How well do first-principles methods describe Cr2O3 (R-3c)?

Shear modulus. Calculations give 96.9 GPa with PBEsol, 109 GPa with PBE+U, 126 GPa with HSE06, 118 GPa with r2SCAN, 98.7 GPa with vdW-DF3-opt2, 87.1 GPa with LDA, 125 GPa with LAK, 129 GPa with HSEsol, 118 GPa with r2SCAN+rVV10, 124 GPa with SCAN, 127 GPa with PBE0, 98.8 GPa with optB86b-vdW, 99.6 GPa with PBE and 119 GPa with r2SCAN+D3. In the lab it is 123.2 GPa (α-Al2O3 type (trigonal), single crystal, 293 K, Hill average, ultrasonic pulse).

Lattice thermal conductivity at 300 K. Calculations give 56 W/(m K) with r2SCAN+U. Experiment gives 0.04 W/(cm K), or 4 W/(m K) (thermal conductivity, solid near melting point), 7.5 W/(m K) (thermal conductivity, ceramic) and 16 W/(m K) (thermal conductivity, 300 K).

Curie-Weiss temperature. Calculations give -181 K with r2SCAN. Experiment gives -485 K (Al2O3 type), -490 K (α) and -493 K.